Calculated properties

| Formula | Symmetry | System | Method | Remark | Highest optical phonon frequency at Γ [cm-1] | lab value |
|---|---|---|---|---|---|---|
| GaAl4N5 | Imm2 | +0.5% uniaxial strain along [100] | DFT (PBEsol) | without LO-TO splitting | 777 | - |
| CaPtPb2O6 | Cmmm | +4.5% uniaxial strain along [100], other dimensions held | r2SCAN meta-GGA | without LO-TO splitting | 573 | - |
| rutile germania | - | shear strain of +1.5% between the [001] and [110] directions | HSE12s | without LO-TO splitting | 899 | unstrained GeO2 (rutile-type, P42/mnm): highest zone-centre phonon = 873 cm⁻¹ (300 K, micro-Raman spectroscopy) |
| ordered Cd₀.₆Zn₀.₄S₀.₈Se₀.₂ | R3m | under uniaxial strain of -1.5% in the [112̄0] direction | DFT (PBEsol) | without LO-TO splitting | 331 | - |
| Sr₃MgO | Pm3̄m | - | r2SCAN meta-GGA | without LO-TO splitting | 199 | - |
| Ni₅AuSn₆ | R3̄ | at 4 GPa | r2SCAN meta-GGA | without LO-TO splitting | 270 | - |
| BeS | P-3m1 | -2% biaxial strain in the (0001) plane | HSE06+D3 | without LO-TO splitting | 652 | - |
| TaSn₂S₂Se₄ | P3m1 | - | r2SCAN+rVV10 | without LO-TO splitting | 339 | - |
| ordered K₀.₂Na₀.₈Br | R3̄m | in the unit cell of KNa₄Cl₅ | DFT (PBEsol) | without LO-TO splitting | 235 | - |
| ZrSn₃S₇Se | R3m | - | DFT (PBEsol) | without LO-TO splitting | 322 | - |
| Al₄NP₃ | Amm2 | - | r2SCAN meta-GGA | without LO-TO splitting | 563 | - |
| Cs₂SCl₄Br₂ | I4/mmm | - | r2SCAN meta-GGA | without LO-TO splitting | 326 | - |
| Zr₆WPt | I4/mmm | - | HSE06 hybrid DFT | without LO-TO splitting | 211 | - |
| LiGaSeS | I2₁2₁2₁ | ε_biax = -1.5% in the (001) plane | r2SCAN meta-GGA | without LO-TO splitting | 378 | - |
| CdPtF₆ | R3̄ | - | PET-OMat-S (machine-learned potential) | without LO-TO splitting | 578 | - |
| NaBa₂SbO | P4/mmm | - | DFT (PBEsol) | without LO-TO splitting | 231 | - |